Computed values

compound  symmetry  experiment  functional  result
AgNbI6  C2221  -  r²SCAN+rVV10  ΔE_f -0.42 eV/atom
Hf2IrI2  R-3m  -  r²SCAN+rVV10  net magnetization 0.00 μB/atom
U2O5  Cmcm  U2O5 (Pnma): volume = 16.04 Å³/atom (diffraction)  r²SCAN+U  V/N 13.4 Å3/atom
Ti3O4  P21/m  -  PBE  bulk modulus K 244 GPa
Rb2CrCl4 (rubidium tetrachlorochromate(II))  Cmce  -  r²SCAN+U+rVV10  ΔE_f -1.91 eV/atom
Rb2CaH4  I4/mmm  -  r2SCAN  ΔE_f -0.43 eV/atom
LaReN2  I-42d  -  PBE  net magnetization 0.00 μB/atom
MnPd4Cu3  Im-3m  -  r2SCAN  V/N 13.6 Å3/atom
KHgClF2  Pm  -  r2SCAN  mass density 4.89 g cm⁻³; cohesion energy 2.79 eV/atom
SrTeO3  P213  -  HSE06  computed E_g (direct) 5.23 eV
HfO(OH)Cl  P3m1  -  r2SCAN  computed E_g 3.25 eV
SnS  Cmc21  SnS (orthorhombic, Pnma): smallest direct gap = 1.3 eV  G0W0 from r²SCAN  minimum direct G0W0 band gap (r2SCAN starting point) 1.66 eV; ΔE_g (direct minus fundamental, G0W0 from r²SCAN) 0.14 eV
Sc3Ni7Si5  Fmm2  -  r2SCAN  mass density 5.59 g cm⁻³; energy above the convex hull of competing phases 83 meV atom⁻¹; cohesion energy 5.24 eV/atom; electronic DOS g(E_F) 0.73 per eV per atom
RbCrCl3  C2/c  -  r²SCAN+U+rVV10  ΔE_f -1.75 eV/atom
Sr2MgGe2O7  P-421m  -  r²SCANh  V/N 14.7 Å3/atom
YCrV2O6  C2/c  -  PBE  V/N 11.2 Å3/atom